{"formula": "tetragonal KRuO2F", "sg": "I4_1/a, #88", "xc": "r2SCANh", "largest atomic moment [μB]": 0.96, "magnetisation [T]": 0.00}
{"formula": "rhombohedral Zn4FeScO7", "sg": "R3m, #160", "xc": "r2SCAN+U", "largest atomic moment [μB]": 3.75, "magnetisation [T]": 0.00, "lead of parallel spins over the best other order [meV per magnetic atom]": -243}
{"formula": "monoclinic FeB2O4", "sg": "C2, #5", "xc": "r2SCAN+U", "largest atomic moment [μB]": 3.38, "magnetisation [T]": 0.00, "lead of parallel spins over the best other order [meV per magnetic atom]": -4}
{"formula": "orthorhombic Rb2Mn3S4", "sg": "Ibam, #72", "xc": "DFT (PBE)", "largest atomic moment [μB]": 4.15, "magnetisation [T]": 0.73}
{"formula": "Sr2CuWO6", "sg": "I4/m", "xc": "DFT (r2SCAN)", "largest atomic moment [μB]": 0.68, "magnetisation [T]": 0.00, "lead of parallel spins over the best other order [meV per magnetic atom]": -27, "measured": "ordered moment = 0.57 μB (for Cu, at 3 K, by neutron diffraction, on a powder)"}
{"formula": "monoclinic Cs6Cu2F9", "sg": "Cm, #8", "xc": "DFT (PBE)", "largest atomic moment [μB]": 0.68, "magnetisation [T]": 0.03, "lead of parallel spins over the best other order [meV per magnetic atom]": 0.0}
{"formula": "tetragonal BaMn2O2(AsO4)", "sg": "I4mm, #107", "xc": "DFT (r2SCAN)", "largest atomic moment [μB]": 2.83, "magnetisation [T]": 0.00, "size of the spin polarisation at Fermi level [%]": 0.0, "lead of parallel spins over the best other order [meV per magnetic atom]": -44}
{"formula": "tetragonal EuBi2O4Br", "sg": "P4/mmm, #123", "xc": "DFT (r2SCAN)", "largest atomic moment [μB]": 6.00, "magnetisation [T]": 0.00, "lead of parallel spins over the best other order [meV per magnetic atom]": -3}
{"formula": "orthorhombic MgMn2Ni3As3", "sg": "Imm2, #44", "xc": "DFT (r2SCAN)", "largest atomic moment [μB]": 3.74, "magnetisation [T]": 0.65, "size of the spin polarisation at Fermi level [%]": 49, "lead of parallel spins over the best other order [meV per magnetic atom]": 42}
{"formula": "tetragonal CePd2As2", "sg": "I4/mmm, #139", "xc": "DFT (r2SCAN)", "largest atomic moment [μB]": 1.02, "magnetisation [T]": 0.00, "size of the spin polarisation at Fermi level [%]": 0.0, "lead of parallel spins over the best other order [meV per magnetic atom]": 0.0, "measured": "saturation moment per atom = 0.4 μB (tetragonal ThCr2Si2-type, single crystal, in a saturating field, 2 K, isothermal magnetisation)"}
{"formula": "rhombohedral LiCrBr3", "sg": "R3c, #161", "xc": "r2SCAN+rVV10", "largest atomic moment [μB]": 3.65, "magnetisation [T]": 0.40, "size of the spin polarisation at Fermi level [%]": 100, "lead of parallel spins over the best other order [meV per magnetic atom]": 8}
{"formula": "Cs2Cu4ClF11", "sg": "C2", "xc": "hybrid DFT (HSE06)", "largest atomic moment [μB]": 1.20, "magnetisation [T]": 0.00, "lead of parallel spins over the best other order [meV per magnetic atom]": -42}